PET-OMAD-S (machine-learned potential) run on Cd4SSe3 in P3m1, trigonal finished: isotropic average of the lattice thermal conductivity tensor at 300 K = 6.379 W/m·K, 300 K lattice thermal conductivity (LTC) transverse to the c axis = 6.429 W/m·K, lattice thermal conductivity parallel to c (300 K) = 6.278 W/m·K, κl,avg (300 K, no isotope scattering) = 6.529 W/m·K
r2SCAN+rVV10 run on InFeF6 in P-1, triclinic finished: average volume per atom = 12.9 Å^3/atom
DD-PBE0 run on CaBaSe2 in R-3m, rhombohedral finished: calculated direct band gap = 3.556 eV
DFT-r2SCAN run on Rb2Ca2SbBi in P4mm (remark: without LO-TO splitting) finished: highest Γ-point phonon frequency = 194 1/cm
SevenNet-0 (machine-learned potential) run on La2Al3Si in Pmm2 finished: average volume per atom = 24.0 Å^3/atom
optB88-vdW run on NaLi2AgI4 in I-42m, tetragonal, -1.5% uniaxial strain parallel to [110] finished: average volume per atom = 36.4 Å^3/atom
MACE-MPA-0+D3(BJ) (machine-learned potential) run on CuInS2 in C2/m, monoclinic finished: maximum zone-centre phonon frequency ω_max of the modelled cell = 440.0 1/cm
DFT-PBEsol run on V3Fe5 in R32 (remark: doubtful) finished: average volume per atom = 11.3 Å^3/atom
DFT-r2SCAN run on MgAgTe2 in Amm2 finished: average volume per atom = 27.4 Å^3/atom
OFR2 run on TaAgInSn in Pmmm, orthorhombic finished: calculated E_gap = 0.00 eV
DFT-r2SCAN run on LaYTa2O8 in P2, monoclinic, +1.2% equibiaxial strain in (001) (remark: without LO-TO splitting) finished: highest Γ-point phonon frequency = 794 1/cm
vdW-DF-C09 run on PtCu2Al in F-43m, cubic finished: average volume per atom = 13.0 Å^3/atom
PET-OMat-S+D3(BJ) (machine-learned potential) run on OsSi4P4 in P1, triclinic, -1.5% uniaxial strain parallel to [010] finished: average volume per atom = 16.4 Å^3/atom
DFT-PBEsol run on In2GeI4 in C2/m, monoclinic finished: lowest optical-branch frequency at the BZ center (negative for an imaginary mode) = 25.54 1/cm
M06-HF run on MgZn3S2Se2 in R3m, rhombohedral, -1% uniaxial strain parallel to [0001] finished: calculated direct band gap = 7.804 eV
TASK run on cubic spinel CdV2O4 (remark: not the ground state) finished: calculated E_gap = 0.00 eV
LDA+U run on Cu2O in Pn-3m, cubic, +2.25% uniaxial strain parallel to [111] finished: average volume per atom = 11.9 Å^3/atom [experiment: unstrained Cu2O (Pn-3m): volume = 12.97 Å³/atom (diffraction)]
GW (G0W0@r2SCAN) run on Li2Ba2ZrS5 in C2/m, +1% biaxial strain in the (001) plane finished: calculated direct band gap = 2.650 eV
DFT-r2SCAN run on Sc2BrCl5 in P1, triclinic (remark: doubtful) finished: electron band mass = 3.09 m₀
DFT (LDA) run on Mg2Sc2N2SO in I4/mmm, tetragonal finished: average volume per atom = 12.0 Å^3/atom
DFT-PBEsol run on In5PAs3Sb in R3m, rhombohedral finished: shear modulus (VRH average) = 24.52 GPa, VRH-averaged elastic modulus E = 63.87 GPa, second-order elastic constant C11 = 90.62 GPa, second-order elastic constant C12 = 38.62 GPa, second-order elastic constant C13 = 31.74 GPa, second-order elastic constant C33 = 99.67 GPa
DFT-HSE06 run on La2Rh2Ag in P2/m, -1.2% biaxial strain in the (001) plane finished: calculated E_gap = 0.00 eV
PET-OMAD-S+D3(BJ) (machine-learned potential) run on Na2ZrCl6 in R-3 finished: second-order elastic constant C44 = 8.54 GPa, ν_VRH = 0.253
HSEsol run on MnSeF in P3m1 finished: maximum site-projected spin moment = 4.168 Bohr magnetons